DFT results

1. Al$_4$SiO$_8$ (C2/m), -3.6% biaxial strain in the (001) plane: rigid-ion Morse (force field) energy difference ΔE with respect to the unstrained lattice 25.77 meV/atom, mean in-plane stress (negative in compression) -11.48 GPa
2. ScNb2O6 (P21): GGA-PBEsol mean atomic volume 11.8 Å³/atom
3. ordered Ga$_{0.5}$Al$_{0.5}$P (R3m), on the lattice of GaAlAs2: optB88-vdW hole effective mass m$_h$* harmonically averaged over directions 0.218 m₀
4. Au2Ag2Ga (P4/mbm), -2% uniaxial strain along [110]: optB88-vdW computed band-gap energy 0.00 eV
5. ordered AlSb$_{0.5}$As$_{0.5}$ (P$\bar{6}$m2): sX-LDA computed band-gap energy 0.00 eV
6. Ga4NAs2P (R3m): GGA-PBEsol mean atomic volume 19.1 Å³/atom
7. VNbHf$_2$O$_8$F$_2$ (Cm), at 2 GPa: r2SCANh computed band-gap energy 4.30 eV
8. GaCr$_2$N (R3m), spins alternating (11-20) planes: r²SCAN average DOS within approximately ±0.4 eV of the Fermi level 0.536 states/eV per atom, highest spin magnetic moment among all atomic sites 2.642 μB, energy referenced to the state obtained from a ferromagnetic (FM) initial guess -96.92 meV per Cr atom; vs expt.: GaCr2N (P63/mmc): ordered moment 1.56 μB (for Cr, 6 K, neutron powder diffraction)